Y2LuFeO (P4/mmm), at 15 GPa / DFT-r2SCAN / average volume per atom 17.8 Å³/atom
MgCdZn2O4 (Cmmm), +0.75% shear strain between [010] and [001] / SevenNet-0 (machine-learned potential) / min. optical phonon freq. at Γ (imag. as negative) -25.23 cm-1
TiMo2 (P4/nmm) / LAK / mean density of states in a window of roughly ±0.2 eV centred on E<sub>F</sub> 0.921 states/eV per atom
Sc<sub>2</sub>AlN<sub>3</sub> (Immm), uniaxially strained by -1.5% along [001], zero transverse strain / PET-MAD-S 1.6+D3(BJ) (machine-learned potential) / strain energy per atom 3.600 meV per atom / uniaxial stress σ (positive in tension) -7.712 GPa
S (C2/m) / rVV10 / min. optical phonon freq. at Γ (imag. as negative) 28.69 cm-1
MnAl<sub>5</sub> (P-62m), (0001)-plane biaxial strain: +0.5% / PBEsol+DMFT / max. long-lived d moment (PM state) 0.362 Bohr magnetons / maximum short-time (τ = 0) d-shell moment 2.021 Bohr magnetons / mass enhancement factor 1.347
Ba<sub>2</sub>InAlO<sub>5</sub> (Imma) / MACE-MPA-0 (machine-learned potential) (remark: without LO-TO splitting) / highest-frequency Γ mode without LO–TO splitting 780 cm-1
LiCdPO<sub>4</sub> (I-4) / TASK / m<sub>e</sub>* 0.64 m0
MgCd<sub>5</sub>S<sub>4</sub>TeSe (Cm) / SevenNet-0 (machine-learned potential) / VRH shear modulus G 14.17 GPa / E<sub>VRH</sub> 38.55 GPa / ω<sub>max</sub>(Γ) of the simulation cell 292.2 cm-1 / enthalpy of mixing ΔH<sub>mix</sub> from the Cm end members MgCd<sub>5</sub>S<sub>4</sub>Te<sub>2</sub> and MgCd<sub>5</sub>S<sub>4</sub>Se<sub>2</sub> 3.497 meV per atom / ν (Hill average) 0.360 / polycrystalline longitudinal elastic wave velocity v<sub>l</sub> 3.764 km s⁻¹
Cu<sub>2</sub>GeSSe<sub>2</sub> (Cmc2<sub>1</sub>) / DFT-HSE06 / formation energy per atom -0.36 eV/atom
β-Bi<sub>2</sub>Ti<sub>4</sub>O<sub>11</sub>, (001)-plane biaxial strain: -2% / DFT-HSE06 / theoretical minimum direct band gap 4.035 eV / strain energy per atom 8.946 meV per atom / mean in-plane stress σ<sub>∥</sub> (positive = tensile) -5.971 GPa
LaPtGe<sub>2</sub>Sn (I4mm) / DFT-r2SCAN / min. optical phonon freq. at Γ (imag. as negative) 60.24 cm-1
rock-salt HfN (Fm-3m) / AM05 / average volume per atom 11.3 Å³/atom; vs experiment: volume = 11.53 Å³/atom (diffraction)
Hf<sub>2</sub>Nb<sub>2</sub>C<sub>3</sub>N (Pmmm) / DFT-HSE06 / mean density of states in a window of roughly ±0.2 eV centred on E<sub>F</sub> 0.192 states/eV per atom
MgIn<sub>3</sub>Ga<sub>2</sub>O<sub>8</sub> (Imm2) / r2SCAN-L / mean density of states in a window of roughly ±0.4 eV centred on E<sub>F</sub> 0.096 states/eV per atom / enthalpy of mixing ΔH<sub>mix</sub> from the F-43m end members MgGa<sub>5</sub>O<sub>8</sub> and MgIn<sub>5</sub>O<sub>8</sub> 17.63 meV per atom
PdAs<sub>2</sub> (C2/c) / DFT-PBEsol / m<sub>e</sub>* 0.21 m0
CaLaZn<sub>4</sub> (F-43m) / TPSS (remark: doubtful: it includes the strain energy of another functional's geometry) / formation energy per atom -0.26 eV/atom
Cs<sub>3</sub>RbN<sub>6</sub>Br<sub>2</sub> (P4) / PET-OMat-S (machine-learned potential) / B<sub>0</sub> 14 GPa
Ga<sub>2</sub>PN (P4/mmm) / RPA@r2SCAN (remark: doubtful: the cell and its end members may not have kept one structure) / enthalpy of mixing ΔH<sub>mix</sub> from the Fm-3m end members GaN and GaP 437.5 meV per atom
In<sub>5</sub>N<sub>2</sub>PAs<sub>2</sub> (R3m), (0001)-plane biaxial strain: +0.8% / PET-OMAD-S (machine-learned potential) / average volume per atom 22.4 Å³/atom
Ge2SiC (P-4m2), at 12 GPa / DFT-r2SCAN / average volume per atom 15.0 Å³/atom
ZrMo2SiC4 (P3m1), -1% biaxial strain in the (10-10) plane / DFT-HSE06 / average volume per atom 12.6 Å³/atom
BaAu2SiTe3Se (P1), -1.6% uniaxial strain along [100] / DFT-HSE06 / min. optical phonon freq. at Γ (imag. as negative) 23.38 cm-1
TaMo<sub>7</sub> (I4/mmm) / DFT-HSE06 / theoretical E<sub>g</sub> 0.00 eV